Calculated properties

Compound, Space group, Case, Method, Result, expt.
Li2BeF4, R-3, -, optB86b-vdW, atomic volume 11.0 Å³ per atom, volume = 10.82 Å³/atom (diffraction)
AlSb, F-43m, on the r2SCAN+rVV10 structure, DD-RSH-CAM with spin-orbit coupling, theoretical band gap 1.59 eV, band gap = 1.6 eV (300 K)